Computed values

Ba2 O6 Y1 Zr1 (No. 12) (+2.25% biaxial strain in the (010) plane, other dimensions held) was studied in SCAN, where its DOS within ~0.2 eV of E_F equals 0.960 states/eV per atom.
Be1 Pb4 S3 Se2 (No. 139) was studied in PET-OMAD-S (machine-learned potential), where its heat of formation equals -0.4 eV/atom.
Within DFT-HSE06, Hf1 Mg1 Ni4 (No. 216) (-3.6% biaxial strain in the (001) plane) is found to have a DOS within ~0.2 eV of E_F of 0.375 states/eV per atom.
Sn6H12N3OP (R3m) was studied in MACE-MPA-0+D3(BJ) (machine-learned potential), where its bulk modulus B_0 equals 14 GPa.
Within PBEsol+DMFT, Tl2CuCl2Br2 (I4/mmm) (+2% biaxial strain in the (110) plane) is found to have a maximum dynamically screened moment of a d shell in the paramagnetic state of 0.017 μB, a largest instantaneous d-shell magnetic moment of 0.200 μB and a quasiparticle mass renormalisation of 1.000.
Within DFT-r2SCAN, Li1 Pd2 Pt1 (No. 123) (on the lattice of MgPtPd2) is found to have a single-crystal elastic constant C13 of 93.48 GPa, a single-crystal elastic constant C33 of 156.3 GPa, a single-crystal elastic constant C44 of 63.50 GPa, a VRH Poisson's ratio of 0.319, a v_L (polycrystal) of 3.835 km/s and a transverse sound velocity v_t of the polycrystalline aggregate of 1.977 km/s.
Cu2 In1 Ni2 Sc1 (No. 115) was studied in PET-OMat-S (machine-learned potential), where its lowest optical phonon frequency at Γ (imaginary shown as negative) equals 74.29 1/cm.
Within PET-OMat-S (machine-learned potential), Al1 Sb1 (No. 205) is found to have a Vickers hardness H_V from an empirical formula of 3.601 GPa, a v_L (polycrystal) of 4.146 km/s, a transverse sound velocity v_t of the polycrystalline aggregate of 2.303 km/s and a Θ_D (elastic) of 253.1 K. Experimentally, Al1 Sb1 (F-43m) has a Knoop hardness of 4 GPa, a longitudinal speed of sound of 4.85 km/s (298 K), a transverse speed of sound of 2.84 km/s and a Debye temperature of 292 K.
Ba2 In1 Zn7 (No. 115) was studied in DFT-PBEsol, where its average volume per atom equals 22 A^3/atom.
Ti4 W5 (No. 139) (+1.2% uniaxial strain along [100]) was studied in EAM (force field), where its strain energy equals 0.871 meV atom⁻¹ and its uniaxial stress (tension positive) equals 1.350 GPa.
Ca3AlNSb2 (Immm) was studied in DFT-r2SCAN, where its heat of formation equals -1.0 eV/atom.
Within DFT-PBEsol, Mg1 Mn1 Mo2 O8 (No. 3) (-0.5% biaxial strain in the (010) plane) (remark: doubtful) is found to have an average electron effective mass of 1.81 m0.
Cd5 Mg1 S3 Te3 (No. 8) was studied in DFT-r2SCAN, where its theoretical band gap equals 1.2 eV.
reidite (ZrSiO4) was studied in CHGNet 0.3.0 (machine-learned potential), where its average volume per atom equals 10 A^3/atom. Measurements on ZrSiO4 (I41/a) find a volume of 9.81 Å³/atom (diffraction).
C6H21GaN3P (Cc) was studied in rVV10, where its theoretical band gap equals 4.2 eV.
Ag1 Bi1 Cu1 K4 Sb1 (No. 8) (+0.5% uniaxial strain along [001]) was studied in DFT-HSE06, where its theoretical minimum vertical band gap equals 1.808 eV.
Au6InSn (Cmmm) was studied in DFT-r2SCAN, where its DOS within ~0.4 eV of E_F equals 0.328 states/eV per atom and its total energy with respect to the I4/mmm-ordered phase equals 1.186 meV atom⁻¹.
ZrTe5 (Cmcm) was studied in r²SCAN+rVV10, where its average volume per atom equals 34 A^3/atom.
CO2 (P42/mnm) was studied in DFT (LDA) (remark: doubtful), where its hole effective mass m_h* harmonically averaged over directions equals 2.803 m0.
Within PET-MAD-S 1.6 (machine-learned potential), Bi2 P2 Ta1 Ti3 (No. 156) is found to have a heat of formation of -0.7 eV/atom.
Cu1 Ni2 Sn1 (No. 225) (+1% uniaxial strain along [110]) was studied in HSE03, where its average volume per atom equals 13 A^3/atom. Measurements on unstrained Cu1 Ni2 Sn1 (Fm-3m) find a volume of 13.05 Å³/atom (diffraction).
Within SOGGA, S5 Se2 Sn4 Te1 (No. 156) is found to have a theoretical band gap of 0.0 eV.
Within DFT-HSE06, Br12 Os1 Se2 (No. 12) is found to have a theoretical band gap of 1.2 eV.
Within DFT (LDA), orthopyroxene MgGeO3 (-2.25% biaxial strain in the (001) plane) is found to have a theoretical band gap of 3.2 eV. In the lab, unstrained MgGeO3 (Pbca) shows an optical gap of 5.68 eV (polycrystal, 295 K, diffuse reflectance).
Within GW (G₀W₀@r²SCAN), Cl2 Co1 (No. 164) is found to have a theoretical band gap of 3.3 eV. Measurements on Cl2 Co1 (R-3m) find an optical gap of 3.35 eV (single crystal, charge-transfer absorption edge).
Within OFR2, Co2 Fe1 Ga1 (No. 123) (remark: doubtful: it includes the strain energy of another functional's geometry) is found to have a heat of formation of -0.2 eV/atom. Experiment gives Co2 Fe1 Ga1 (Fm-3m) a formation enthalpy of -103 kJ/mol (give or take 0.027, at 298 K, by direct synthesis calorimetry).
Within DFT-PBEsol, AgCu2GaS4 (Pmn21) (-3% uniaxial strain along [001]) is found to have a DOS within ~0.4 eV of E_F of 0.654 states/eV per atom, a strain energy of 5.269 meV atom⁻¹ and a uniaxial stress (tension positive) of -3.017 GPa.
Within DFT-PBEsol, Cr1 Sb1 Zr1 (No. 62) (-0.8% uniaxial strain along [010]) is found to have a maximum local spin moment of 2.486 μB, a strain energy of 0.437 meV atom⁻¹ and a uniaxial stress (tension positive) of -0.928 GPa.
Within r²SCAN+rVV10, Co2 Pt1 (No. 63) (-1.2% uniaxial strain along [100]) is found to have a net magnetization of 1.4 μB per atom.
B7NP6 (I-4m2) was studied in DFT-r2SCAN, where its lattice parameter a equals 3.130 Å, its lattice constant c equals 30.84 Å, its mass density equals 3.029 g/cc and its average nearest-neighbor distance ⟨d_NN⟩ equals 1.904 Å.
C22H14N2O2S (No. 15) (+0.8% biaxial strain in the (100) plane) was studied in rVV10, where its theoretical band gap equals 1.6 eV.
Within PET-MAD-S 1.6 (machine-learned potential), Ta7Cu6 (R-3m) is found to have a bulk modulus B_0 of 169 GPa.